First-principles data

Crystal & Space group & Case & Method & Remark & Result & lab value \\
\hline
BaPd$_{2}$Sb$_{2}$ & I4/mmm & - & DFT (PBE) & - & net moment 0.00 μB per atom & - \\
LiFe4As4 & P4mm & - & r2SCAN meta-GGA & - & energy of formation -0.11 eV per atom & - \\
Rb3NaMgTeO6 & C2 & - & r2SCAN meta-GGA & - & net moment 0.00 μB per atom & - \\
Cl$_{2}$Sn & P31m & - & r2SCAN+rVV10 & - & energy of formation -1.19 eV per atom & Cl2Sn (Pnma): formation enthalpy -325.1 kJ/mol (298 K, tabulated standard enthalpy of formation) \\
ordered Ba$_{0.5}$Sr$_{0.5}$F$_{2}$ & P4/mmm & - & r2SCAN meta-GGA & - & energy of formation -4.20 eV per atom & - \\
Cl$_{6}$NiRb$_{2}$V & Fm$\bar{3}$m & transition: Curie & r2SCAN+U fit to orders, mean field & - & mean-field Curie temperature by the fit to orders 140 K & - \\
P$_{2}$S$_{6}$Sn & R3 & - & DFT (PBE) & - & energy of formation -0.28 eV per atom & - \\
Al$_{2}$CdS$_{3}$Se & P1 & - & DD-r2SCANH with spin-orbit coupling & - & theoretical band gap 4.31 eV & - \\
LiLaSn2 & Cmcm & - & r2SCAN meta-GGA & - & bulk modulus 54 GPa & - \\
As$_{3}$U$_{2}$ & P4/nmm & - & DFT (PBE) & - & largest atomic moment 1.95 μB; magnetisation 0.00 T; size of the spin polarisation at Fermi level 0.0 %; lead of parallel spins over the best other order -7 meV per magnetic atom & - \\
Sr(OH)F·H$_{2}$O & Cm & - & r2SCAN+rVV10 & - & volume 11.2 Å³ per atom & - \\
BaKSb & P6$_{3}$/mmc & - & PBEsol's harmonic phonons, and in part a learned potential's expansion of a structure that it relaxed and DFT didn't & - & zero-point shift of the gap -15 meV; shift of the gap at 300 K from the static crystal's 33 meV; change of the gap with temperature near 300 K 0.165 meV/K & - \\
CrLiO$_{6}$Si$_{2}$ & C2/c & - & r2SCAN+U & the magnetic order is undecided & largest atomic moment 2.40 μB; magnetisation 0.00 T; lead of parallel spins over the best other order 0.0 meV per magnetic atom & CrLiO6Si2 (monoclinic pyroxene, low-temperature, P21/c): ordered moment 2.06 μB (powder, for Cr, neutron diffraction) \\
AsCoS$_{6}$ & P6$_{3}$ & - & DFT (PBE) & - & density 2.90 g/cm³; energy above competing phases 45 meV/atom; cohesive energy 3.43 eV/atom & - \\
NdInSb2 & C2221 & - & r2SCAN+rVV10 & 4f moments left out & net moment 0.00 μB per atom & - \\
BaCu$_{4}$O$_{4}$Pb & P2/c & - & r2SCAN meta-GGA & - & net moment 0.00 μB per atom & - \\
As$_{2}$PtSi$_{2}$ & P2$_{1}$/c & - & r2SCAN+rVV10 & - & theoretical band gap 0.00 eV & - \\
Cr$_{3}$F$_{12}$K$_{4}$ & P4/mmm & - & r2SCAN+U & - & volume 14.3 Å³ per atom & - \\
Fe3O4 & Imma & double counting: following, kelvin: 600 & PBEsol+DMFT at 600 K & - & magnetic ions' share of the states at the poorer edge of that gap 62 % & - \\
BaCdO$_{2}$ & Pnma & - & HSE06 hybrid DFT & - & theoretical band gap 2.28 eV & - \\
Mg5Si2Te & P4/nmm & - & r2SCAN+rVV10 & - & bulk modulus 34 GPa & - \\
O$_{6}$Pa$_{2}$Sr & P6$_{3}$/mcm & - & DD-r2SCANH with spin-orbit coupling & - & theoretical band gap 6.15 eV & - \\
K3PrS3 & R3c & - & mBJ & 4f levels left out & theoretical excess of the least direct gap over the band gap in mBJ 0.07 eV & - \\
F$_{4}$MnTl & C2/c & - & r2SCAN meta-GGA & - & energy of formation -2.61 eV per atom & - \\
orthorhombic NaClO4 & Cmcm & - & r2SCAN+rVV10 & - & density 2.66 g/cm³; cohesive energy 3.02 eV/atom & density 2.52 g/cm³ (orthorhombic), cohesive energy 2.818 eV per atom \\
Gd2OCl4 & P21/m & - & r2SCAN meta-GGA & - & volume 23.1 Å³ per atom & - \\
Cl$_{6}$MoV$_{2}$ & C2/c & - & r2SCAN+U+rVV10 & - & theoretical band gap 2.34 eV & - \\
Ho$_{2}$INdO$_{4}$ & Cmcm & - & DFT (PBE) & - & density 7.35 g/cm³; energy above competing phases 46 meV/atom & - \\
Cl$_{4}$FeMn & R$\bar{3}$m & - & r2SCAN+U+rVV10 & - & density 3.15 g/cm³; energy above competing phases 2 meV/atom & - \\
TaO(BO3) & Pmma & - & HSE06 hybrid DFT & - & energy of formation -2.76 eV per atom & - \\
Cl$_{6}$ReTl & F$\bar{4}$3m & - & r2SCAN meta-GGA & - & energy of formation -0.94 eV per atom & - \\
Cl$_{4}$FeK & F$\bar{4}$3m & - & r2SCAN+rVV10 & - & net moment 0.83 μB per atom & - \\